Simulation summary

compound	space group	system	theory	remark	result	measured
NiO2F2	P-1	+2.4% strain applied along the [010] axis	MS-B86bl	-	calculated minimum direct energy gap 1.042 eV	-
LaYRhPd	Amm2	-	DFT-PBEsol	-	enthalpy of formation -0.77 eV atom⁻¹	-
zinc-blende CdS	F-43m	+4.5% shear strain between [001] and [110]	DFT-PBEsol	without LO-TO splitting	maximum zone-center phonon frequency (no LO-TO splitting) 233 1/cm	CdS (F-43m): highest zone-centre phonon 246 cm⁻¹ (film, 4.1 nm, 100 K, in situ resonant Raman)
Ba2Bi2O2S3	C2/m	-2.25% biaxial strain in the (100) plane, other dimensions held	DFT-PBEsol	-	strain energy per atom 8.258 meV atom⁻¹; mean in-plane normal stress in the tension-positive convention -2.607 GPa	-
InSbSeTe2	C2/m	+3% strain applied along the [010] axis	r²SCAN+D3(BJ)	without LO-TO splitting	maximum zone-center phonon frequency (no LO-TO splitting) 182 1/cm	-
CdHg3Zn2Te6	P3m1	-	DFT-r2SCAN	doubtful: the gap is so narrow that the bands may be inverted	electron effective mass 0.03 mₑ	-
Cu2SiO3	Cmc21	-	HISS	-	calculated minimum direct energy gap 3.698 eV	-
VIr	P21/m	-	SOGGA11	-	enthalpy of formation -0.55 eV atom⁻¹	-